Calculated properties

[r²SCAN+U] monoclinic LaV(PO4)2 in C2/m: volume = 12.8 Å3/atom
[r²SCAN] TiPdCu4 in F-43m: volume = 12.7 Å3/atom
[r²SCAN] hexagonal KAu5 in P6/mmm: volume = 21.4 Å3/atom [measured: volume = 20.75 Å³/atom (diffraction)]
[r²SCAN] monoclinic Y4GaSeS2 in P2/m: volume = 23.1 Å3/atom
[r²SCAN] monoclinic Ni5Zn in C2/m: volume = 10.8 Å3/atom
[r²SCAN] hexagonal Sr2Pd12Ge7 in P-6: volume = 17.0 Å3/atom
[r²SCAN] Ce2Mn3Cu9P7 in P-6: volume = 14.6 Å3/atom [measured: volume = 14.88 Å³/atom (173 K, diffraction)]
[r²SCAN] Sc2Mn3Si in P63/mmc: volume = 16.1 Å3/atom